First-principles data

We ran PBE+D3(BJ) on substitutional Cd on the Ga site (CdGa) (next to 1 Ga and 3 Se) in rhombohedral ordered GaTe$_{0.5}$Se$_{0.5}$ (R3m, #160) (substitution level 1/14) and found that its a-axis lattice constant is 3.967 angstrom, its unit cell dimension c is 23.94 angstrom, its average of the 4 shortest interatomic distances from the doping site is 2.653 angstrom and its change in average atomic volume is -0.323 %.

When WVS2Te2 (P3m1) is calculated with PBE+D3(BJ), the a-axis lattice constant is 3.326 angstrom and the unit cell dimension c is 12.75 angstrom.

When substitutional S on the Te site (STe) (next to 2 Hf and 1 Te) in a sheet of HfTe$_5$ (10% S-doped) is calculated with DFT (PBE), the a-axis lattice constant is 3.955 angstrom, the b is 13.82 angstrom, the geometric thickness (center to center of the outermost atoms) is 5.237 angstrom, the average of the 3 shortest interatomic distances from the doping site is 2.576 angstrom and the relative change in area per atom is -1.433 %.

When alpha-GeSe (Pnma, #62) is calculated with rev-vdW-DF2, the a-axis lattice constant is 10.98 angstrom, the b is 3.884 angstrom, the unit cell dimension c is 4.390 angstrom, the density is 5.381 g/cm3, the average nearest-neighbor distance is 2.589 angstrom and the average layer-to-layer distance is 5.488 angstrom. As measured, it has a = 10.82, b = 3.85, c = 4.4 Å (diffraction, on the paper's own axes) and a density of 5.6 g/cm³.

We ran DFT (PBE) on cubic AlAs and found that its a-axis lattice constant is 5.734 angstrom, its density is 3.591 g/cm3, its average nearest-neighbor distance is 2.483 angstrom and its minimum atomic pair distance r$_{min}$ is 2.483 angstrom. When it is measured, a = 5.663 Å (zincblende) and the density is 3.76 g/cm³ (cubic, 300 K).

We ran DFT (PBE) on rhombohedral ordered Sn$_{0.25}$Si$_{0.25}$Ge$_{0.5}$ (R3m, #160) and found that its a-axis lattice constant is 4.179 angstrom and its unit cell dimension c is 20.51 angstrom.

We ran DFT (PBEsol) on substitutional Mn on the Nb site (MnNb) in orthorhombic NbCoCu (Imma, #74) (25% Mn-doped) and found that its a-axis lattice constant is 4.639 angstrom, its b is 4.784 angstrom, its unit cell dimension c is 6.732 angstrom, its average of the 16 shortest interatomic distances from the doping site is 2.787 angstrom and its change in average atomic volume is -2.384 %.

We ran DFT (PBE) on CoCu (R-3m) and found that its a-axis lattice constant is 2.501 angstrom, its unit cell dimension c is 12.73 angstrom, its density is 8.844 g/cm3, its average nearest-neighbor distance is 2.501 angstrom and its minimum atomic pair distance r$_{min}$ is 2.501 angstrom.